Computed values

According to HSE06, cubic Rb$_2$LiTlCl$_6$ (Fm-3m) (at the lattice parameters of Cs$_2$LiTlCl$_6$) has a calculated direct gap E$_g$,dir of 2.870 eV.
According to r2SCAN, trigonal NaTlS (P3m1) has a calculated direct gap E$_g$,dir of 2.033 eV.
According to r2SCAN+D3(BJ), tetragonal NaCdPO$_4$ (sodium cadmium phosphate) (I-4) has a calculated direct gap E$_g$,dir of 4.248 eV.
At the r2SCAN level, orthorhombic ordered Rb$_{0.5}$Li$_{0.5}$Br (Immm) shows a calculated direct gap E$_g$,dir of 4.918 eV.
According to GW (G₀W₀@r2SCAN), monoclinic Li$_3$BrICl (Cc) ((100)-plane biaxial strain: +1.5%) has a calculated direct gap E$_g$,dir of 7.020 eV.
At the GW (G₀W₀@HSE06) level, In2GaAl2As5 (I-4m2) shows a calculated direct gap E$_g$,dir of 1.635 eV.
At the revM06 level, CrSi2 (Fddd) (+3% biaxial strain in the (001) plane, other dimensions held) shows a calculated direct gap E$_g$,dir of 2.396 eV, a strain-induced change in total energy of 29.10 meV/atom and an average in-plane normal stress (+ tensile, − compressive) of 12.94 GPa. Experiment gives unstrained CrSi2 (P6222) a smallest direct gap of 0.67 eV (optical absorption).
According to HSE06, trigonal Cd$_3$PbS$_3$Te (P3m1) has a calculated direct gap E$_g$,dir of 1.265 eV.
According to HSE06, monoclinic AlB$_3$PAs$_3$ (Pm) has a calculated direct gap E$_g$,dir of 0.868 eV.
At the r2SCAN+SOC level, tetragonal AgAl$_3$As$_2$Se$_2$ (P-4m2) shows a calculated direct gap E$_g$,dir of 1.602 eV.
According to HSE06, monoclinic Hg$_3$ZnS$_3$Te (Pm) (at the lattice parameters of Cd$_3$ZnS$_3$Te) has a calculated direct gap E$_g$,dir of 0.578 eV.
At the MS0 level, rhombohedral InGaB$_2$N$_4$ (R3m) shows a calculated direct gap E$_g$,dir of 0.846 eV.
According to HSE06, Sn2PbSiO8 (Cmm2) (on the lattice of Sn2GeSiO8) has a calculated direct gap E$_g$,dir of 3.375 eV.
According to TASK, rhombohedral ordered Sc$_{0.25}$Al$_{0.75}$N (R3m) ((0001)-plane biaxial strain: -0.75%) has a calculated direct gap E$_g$,dir of 4.294 eV.
At the HSE06 level, LiCa2SbO (P4/mmm) shows a calculated direct gap E$_g$,dir of 0.961 eV.
According to r2SCAN, 3C-silicon carbide (F-43m) ((111) in-plane biaxial strain of +4.5%, no out-of-plane cell relaxation) has a calculated direct gap E$_g$,dir of 4.635 eV. As measured, unstrained SiC (3C, F-43m) has a smallest direct gap of 6.0 eV (298 K).
At the HSE06+D3 level, trigonal ordered In$_{0.5}$Ga$_{0.5}$Se (P3m1) (pressure: 1 GPa) shows a calculated direct gap E$_g$,dir of 1.282 eV.
According to r2SCAN, TlVOBr3Cl (P1) has a calculated direct gap E$_g$,dir of 0.624 eV.
At the HSE06 level, rhombohedral ordered BaS$_{0.5}$Se$_{0.5}$ (R-3m) shows a calculated direct gap E$_g$,dir of 3.163 eV.
At the r2SCANh level, tetragonal B$_3$N$_2$P (I-4m2) (under uniaxial strain of -2.4% in the [110] direction, other dimensions fixed) shows a calculated direct gap E$_g$,dir of 2.482 eV.
According to r2SCAN+rVV10, monoclinic ordered Sn$_{0.25}$Ge$_{0.75}$S (Pm) ((001)-plane biaxial strain: -1.2%) has a calculated direct gap E$_g$,dir of 1.142 eV. In the lab, Sn0.25Ge0.75S (Pnma) shows a smallest direct gap of 1.43 eV (nanostructure, diffuse reflectance).
According to evGW0@r2SCAN, monoclinic Cu$_2$CdSiSeTe$_3$ (Cm) has a calculated direct gap E$_g$,dir of 0.915 eV.
At the HSE06+D3 level, rhombohedral sulfur (R-3) shows a calculated direct gap E$_g$,dir of 3.514 eV.
At the HSE06 level, tetragonal ordered In0.25Ga0.25Al0.5N (#111) (biaxial ε∥ = +2.4%, (110) plane) shows a calculated direct gap E$_g$,dir of 2.735 eV.
At the HSE06 level, monoclinic ordered In$_{0.5}$Al$_{0.5}$S (Cc) shows a calculated direct gap E$_g$,dir of 1.823 eV.
According to HISS+SOC, Rb2Ag2HfS4 (C222) has a calculated direct gap E$_g$,dir of 3.869 eV and a hole effective mass (harmonic mean over directions) of 0.813 m_e.
According to HSE06, tetragonal ordered ZnS$_{0.5}$Se$_{0.5}$ (P-4m2) (pressure: 1.5 GPa) has a calculated direct gap E$_g$,dir of 2.774 eV.
According to MN15-L, tetragonal SrAg$_2$Se$_2$ (I4/mmm) (at the lattice parameters of SrAg$_2$Te$_2$) has a calculated direct gap E$_g$,dir of 0.819 eV.
At the M06-SX level, trigonal Pb$_5$SnS$_5$Te (P3m1) ((11-20)-plane biaxial strain: -1%) shows a calculated direct gap E$_g$,dir of 0.789 eV.
According to r2SCAN+D3(BJ), Ga4InAs5 (I-4m2) has a calculated direct gap E$_g$,dir of 0.584 eV. Experiment gives Ga0.8In0.2As (alloy, F-43m) a band gap of 1.13 eV (film, 300 K, direct; epitaxial single crystal on (100) GaAs, n = 1e17-1e18 cm-3, electroreflectance).
According to HISS, MgCd3S2Se2 (R-3m) has a calculated direct gap E$_g$,dir of 1.599 eV.
According to HSE06, orthorhombic ordered Ge$_{0.25}$Si$_{0.75}$O$_2$ (Pmmm) has a calculated direct gap E$_g$,dir of 6.220 eV.